CdHf5 (space group P-62m) / SevenNet-0 (machine-learned potential) / shear modulus (Hill average) 6.26 GPa / Young's modulus (Hill average) 18.39 GPa / elastic constant C11 102.5 GPa / elastic constant C12 88.33 GPa / elastic constant C13 99.90 GPa / elastic constant C33 109.7 GPa
Zr4Al2CN (space group P-3m1) / PET-OMat-S (machine-learned potential) / shear modulus (Hill average) 82.48 GPa / Young's modulus (Hill average) 202.3 GPa / elastic constant C11 232.0 GPa / elastic constant C12 75.11 GPa / elastic constant C13 67.04 GPa / elastic constant C33 227.0 GPa
cubic CsSnBr3 (cesium tin tribromide) (space group #221), on the lattice of CsSnI3 / r²SCAN / shear modulus (Hill average) 5.94 GPa / Young's modulus (Hill average) 14.06 GPa / elastic constant C11 17.67 GPa / elastic constant C12 2.24 GPa / elastic constant C44 4.99 GPa
tetragonal Pd2CoSi6 (space group #139) / PET-OMat-S (machine-learned potential) / shear modulus (Hill average) 29.91 GPa / Young's modulus (Hill average) 83.28 GPa / elastic constant C11 187.8 GPa / elastic constant C12 79.02 GPa / elastic constant C13 115.2 GPa / elastic constant C33 166.4 GPa
rhombohedral BiNa2PO6 (space group #148) / MACE-MPA-0 (machine-learned potential) / shear modulus (Hill average) 34.72 GPa / Young's modulus (Hill average) 90.38 GPa / Poisson's ratio (Hill average) 0.301 / longitudinal speed of sound in a polycrystal 4.728 km/s / transverse speed of sound in a polycrystal 2.521 km/s / elastic Debye temperature 370.3 K
wurtzite boron monophosphide / GFN1-xTB (tight binding) / shear modulus (Hill average) 137.0 GPa / Young's modulus (Hill average) 321.0 GPa / elastic constant C11 360.8 GPa / elastic constant C12 76.51 GPa / elastic constant C13 43.31 GPa; vs lab value: BP (F-43m): shear modulus 136 GPa, Young's modulus 362 GPa (polycrystal, nanoindentation)
trigonal ordered Cd0.5Zn0.5Te (space group #156) / PET-OMAD-S (machine-learned potential) / shear modulus (Hill average) 17.27 GPa / Young's modulus (Hill average) 45.68 GPa / elastic constant C11 64.53 GPa / elastic constant C12 33.58 GPa / elastic constant C13 26.45 GPa / elastic constant C33 85.59 GPa
tetragonal InSc2YN4 (space group #139) / MACE-MPA-0 (machine-learned potential) / shear modulus (Hill average) 124.2 GPa / Young's modulus (Hill average) 304.3 GPa / elastic constant C11 341.0 GPa / elastic constant C12 98.92 GPa / elastic constant C13 110.0 GPa / elastic constant C33 340.9 GPa